When MgCd3Te4 in P3m1 (+1% uniaxial strain along [1-100]) is calculated with hybrid DFT (HSE06), the theoretical band gap is 1.79 eV.
We ran r2SCAN+SOC on Zr6C3N2 in C2/m and found that its theoretical band gap is 0.00 eV.
We ran hybrid DFT (HSE06) on Pd2Mg in #227 and found that its theoretical band gap is 0.00 eV.
When Al4CdN4Te in #160 is calculated with hybrid DFT (HSE06), the theoretical band gap is 0.00 eV.
When CsGaAsH in P3m1 is calculated with r2SCAN+D3(BJ), the theoretical band gap is 1.37 eV.
When Sn2AsS in #166 (-3.6% strain along the [11-20] axis, no transverse cell relaxation) is calculated with HISS, the theoretical band gap is 0.00 eV.
When ordered Ga0.5Al0.5P0.75Sb0.25 in #156 is calculated with DFT (r2SCAN), the theoretical band gap is 0.19 eV.
When thorium nitride chloride (ThNCl) in #129 is calculated with HSEsol, the theoretical band gap is 3.55 eV. In experiments on it, the band gap is 3.79 eV (UV-vis diffuse reflectance).
We ran DFT (LDA) on Pt2FeMg in #123 (-0.5% (001) biaxial strain) and found that its theoretical band gap is 0.00 eV.
We ran hybrid DFT (HSE06) on Ag2Ba2SeTeF2 in #99 and found that its theoretical band gap is 2.20 eV.
When Al2AgCuTe4 in #82 is calculated with hybrid DFT (HSE06), the theoretical band gap is 2.06 eV.
When ordered Mg0.75Zn0.25O in #156 (+2% strain along the [0001] axis, no transverse cell relaxation) is calculated with mBJ, the theoretical band gap is 3.83 eV.
When CuCoW in #44 (in the WCoPt lattice) is calculated with WC, the theoretical band gap is 0.00 eV.
When Sn4HfS10 in #12 is calculated with M06-SX, the theoretical band gap is 1.99 eV.
We ran vdW-DF3-opt2 on Al3NPAs in #44 (-3% (001) biaxial strain, out-of-plane dimension fixed) (remark: doubtful: the gap is so narrow that the bands may be crossed or inverted) and found that its theoretical band gap is 0.14 eV.
We ran DFT (LDA) on AuKTe2 in #127 and found that its theoretical band gap is 0.63 eV.
When PdVS2 in #166 is calculated with SOGGA, the theoretical band gap is 0.00 eV.
We ran HSEsol on Al2NiIr2FeTi2 in #115 and found that its theoretical band gap is 0.00 eV.
When HfMgN2 in #141 is calculated with SCAN0, the theoretical band gap is 2.73 eV.
When Cu2BeBrCl3 in #8 (-2.4% (010) biaxial strain, out-of-plane dimension fixed) is calculated with RS-DDH, the theoretical band gap is 4.91 eV.
We ran vdW-DF3-opt2 on NiRhCaSi2 in #119 and found that its theoretical band gap is 0.00 eV.
When Pt4Zr3As4 in #121 is calculated with hybrid DFT (HSE06), the theoretical band gap is 1.01 eV.
When YAl2Si2 in C2/m is calculated with DFT (r2SCAN), the theoretical band gap is 0.00 eV. In experiments on YAl2Si2 (CaAl2Si2 type, P-3m1), the band gap is 0 eV (a metal, no gap).
We ran hybrid DFT (HSE06) on BaSeO3 in P21/m and found that its theoretical band gap is 5.30 eV.
When GaNiFeMn in #216 (at 5 gigapascals) is calculated with hybrid DFT (HSE06), the theoretical band gap is 0.00 eV.
When ZnLiRbF6 in #149 is calculated with HISS (remark: doubtful: a missing or small moment may come from starting with too little spin, or none), the theoretical band gap is 0.00 eV.
We ran hybrid DFT (HSE06) on GaAl4P3As2 in R3m and found that its theoretical band gap is 1.73 eV.
We ran DFT-PBEsol on WBa2O5 in #62 and found that its theoretical band gap is 2.85 eV. Experiment gives WBa2O5 (Pnma) a band gap of 3.9 eV (powder, UV-vis diffuse reflectance).
When InYAgNaI6 in #146 (-1% (0001) biaxial strain) is calculated with hybrid DFT (HSE06), the theoretical band gap is 3.27 eV.
We ran r2SCAN+D3(BJ)-ATM on strontium carbonate (SrCO3) in #160 and found that its theoretical band gap is 5.14 eV.
We ran hybrid DFT (HSE06) on CdFeRhSc in #216 and found that its theoretical band gap is 0.00 eV.
When Ga4In3SbAs6 in #8 is calculated with AM05, the theoretical band gap is 0.00 eV.